Ir4MoHf5 (space group P4/mmm, no. 123) | vdW-DF-cx | volume per atom 17.3 Å³ per atom
MnLaNP (space group P4/nmm, no. 129), +3% biaxial strain in the (001) plane | PBEsol | volume per atom 14.9 Å³ per atom
Bi2FeZr6 (space group P-62m, no. 189) | HSE06 | volume per atom 21.8 Å³ per atom
CO2 (carbon dioxide) (space group P4_2/mnm, no. 136), started as P42/mnm | HSE06+D3 | volume per atom 15.1 Å³ per atom [measured: CO2 (Pa-3): volume 14.82 Å³/atom (150 K, diffraction)]